First-principles data

tetragonal Ni2CuSn in P4/mmm, no. 123 by GGA-PBEsol → average volume per atom 12.8 Å^3/atom [measured: Ni2CuSn (Fm-3m): volume 13.05 Å³/atom (diffraction)]
trigonal Co5Pt4Ni in P3m1, no. 156 by MACE-MPA-0 (machine-learned potential) → average volume per atom 13.3 Å^3/atom
ZnSc2GeN4 in I-42m by GGA-PBEsol → average volume per atom 12.8 Å^3/atom
Cr4Al11 in P-1, +3.6% uniaxial strain along [100] by GGA-PBEsol → average volume per atom 14.7 Å^3/atom
Ca2MgPt4Ge3 in P-4m2, -3% biaxial strain in the (110) plane by r²SCAN → average volume per atom 18.9 Å^3/atom
MgPt4Ag in F-43m by PBEsol+U → average volume per atom 16.8 Å^3/atom
rhombohedral Y2IrPd3 in R-3m, no. 166 by HSE → average volume per atom 18.4 Å^3/atom
Cr5AlSi4 in P4/mmm by r²SCAN → average volume per atom 12.4 Å^3/atom
trigonal CsKTeF6 in P312, no. 149 by GGA-PBEsol → average volume per atom 23.6 Å^3/atom
monoclinic Rb2Pb3Te5 in C2/m, no. 12 by HSE → average volume per atom 41.6 Å^3/atom
hexagonal YAgSn in P63mc, no. 186, under biaxial strain of +1.2% in the (0001) plane by SevenNet-0 (machine-learned potential) → average volume per atom 24.4 Å^3/atom
KBr3 in R-3m by LDA → average volume per atom 42.4 Å^3/atom